| Formula | Space group | Case | Method | Remark | Result | observed |
|---|---|---|---|---|---|---|
| Ca2Ga7Ge | P-4m2, #115 | neutral Va_Ga (site 2 of 5), vs. pure elements, 30 atoms/cell | hybrid DFT (HSE06) | doubtful: it includes the strain energy of another functional's geometry | formation energy 0.46 eV | - |
| Li2MnTeO6 | C2, #5 | neutral Va_Li (6-fold site), vs. pure elements, 30 atoms/cell | DFT (r2SCAN) | - | formation energy 4.46 eV | - |
| Ni2Zn2Ge | - | (10-10) film, about 14 Å thick (on the ordered crystal's own axes), with Pd for the outermost Ni | hybrid DFT (HSE06) | - | theoretical band gap 0.00 eV | - |
| Fr2ScAgCl6(110) surface | Fm-3m, #225 | slab thickness = 14.7 Å | DFT (PBEsol) | - | surface energy 0.20 J/m2 | - |
| AuInSn | Cm, #8 | - | HISS | - | density of states within about 0.4 eV of the Fermi level 0.298 states/eV per atom | - |
| Sr2Pt4Ga3As | C222, #21 | neutral Pt_i, vs. pure elements, 30 atoms/cell | hybrid DFT (HSE06) | doubtful: it includes the strain energy of another functional's geometry | formation energy 0.91 eV | - |
| MgZr2Ti(110) surface | P4/mmm, #123 | slab thickness = 8.5 Å | EAM (force field) | - | surface energy 1.41 J/m2 | - |
| RbKCl2F12 | R-3 | - | PET-MAD-S 1.6 (machine-learned potential) | - | bulk modulus 20 GPa | - |
| 1T-titanium disulfide | P-3m1, #164 | - | GFN1-xTB (tight binding) | doubtful: it relaxed to a cell whose proportions differ from the given one's by over 8% | density of states within about 0.4 eV of the Fermi level 1.675 states/eV per atom | - |
| Rh2Zn | I4/mmm | - | DFT (r2SCAN) | - | volume 13.7 Å³/atom | - |
| Mg2NiAg | P4/mmm, #123 | - | hybrid DFT (HSE06) | - | density of states within about 0.2 eV of the Fermi level 0.352 states/eV per atom; mean Fermi velocity 8.694 10⁵ m/s | - |
| HfZrC | P3m1, #156 | N_C, 1/9 substitution | vdW-DF2 | - | density of states within about 0.4 eV of the Fermi level 0.808 states/eV per atom | - |
| InAl3P4 | P-4m2 | - | TM | - | theoretical widest gap near the Fermi level 1.543 eV; theoretical gap between filled and empty levels 1.543 eV | - |
| Ca2Au2Al(100) surface | C2/c, #15 | slab thickness = 4.9 Å | hybrid DFT (HSE06) | - | work function 2.84 eV | - |
| Sn2Ge2RuP4 | P1, #1 | - | PET-OMat-S (machine-learned potential) | - | formation energy -0.14 eV/atom | - |
| calcium thioaluminate (CaAl2S4) | I422, #97 | - | PBE0 | - | theoretical widest gap near the Fermi level 5.370 eV; theoretical gap between filled and empty levels 5.370 eV | CaAl2S4 (Fddd): band gap 4.83 eV (single crystal, 13 K, optical absorption) |
| Rb4KH5 | R-3m, #166 | - | DFT (LDA) | doubtful | mean electron effective mass 0.46 m_e | - |
| Ir2Rh2Zn2AlIn | P-42m, #111 | - | hybrid DFT (HSE06) | - | volume 14.2 Å³/atom | - |
| Zr4AlAs | P4/mcc | neutral As vacancy, 24-atom cell | DFT (PBEsol) | - | density of states within about 0.4 eV of the Fermi level 0.847 states/eV per atom | - |
| Ca2AlO4 | I4/mmm, #139 | Cd_Al, 1/5 substitution | SevenNet-l3i5 (machine-learned potential) | - | substitution energy 7.58 eV | - |
| MnP-type molybdenum monoarsenide | Pnma, #62 | - | MACE-MPA-0 (machine-learned potential) | - | formation energy -0.26 eV/atom | - |
| C54 RuAl2 | - | In_Ru, 1/8 substitution | MS0 | doubtful: it includes the strain energy of another functional's geometry | substitution energy 5.00 eV | - |
| Ta2WAl(110) surface | P4/mmm, #123 | slab thickness = 7.0 Å | DFT (r2SCAN) | - | work function 4.92 eV | - |
| Be4Sn4P4BiSb3 | P1, #1 | - | DFT (PBEsol) | - | formation energy -0.05 eV/atom | - |
| ZrNb2VN4 | Imm2, #44 | - | optPBE-vdW | - | theoretical band gap 0.00 eV | - |
| Mg8LaSb6 | R-3, #148 | - | DFT (r2SCAN) | - | volume 27.6 Å³/atom | - |
| MnIr5 | - | slab cut parallel to the (010) plane, thickness of about 11 Å, with substitution of the outermost Ir by Rh | DFT (r2SCAN) | - | net magnetic moment 0.49 μB/atom | - |
| VCr2Fe6 | Immm, #71 | - | DFT (r2SCAN) | doubtful | theoretical band gap 0.00 eV | - |
| Au2BrI | P42cm, #101 | freestanding sheet, 4-layer stack | optB88-vdW | doubtful | ionization energy 3.66 eV | - |
| Ca2CoIn8 | P4/mmm | neutral In interstitial, 33-atom cell, from the pure elements | DFT (LDA) | doubtful: it includes the strain energy of another functional's geometry | formation energy 1.19 eV | - |
| Pt2Pd4B | Fddd, #70 | - | hybrid DFT (HSE06) | - | density of states within about 0.4 eV of the Fermi level 0.599 states/eV per atom | - |
| Mg2CuAs2O8(001) surface | P-1, #2 | slab thickness = 12.4 Å | HISS | - | ionization energy 9.60 eV | - |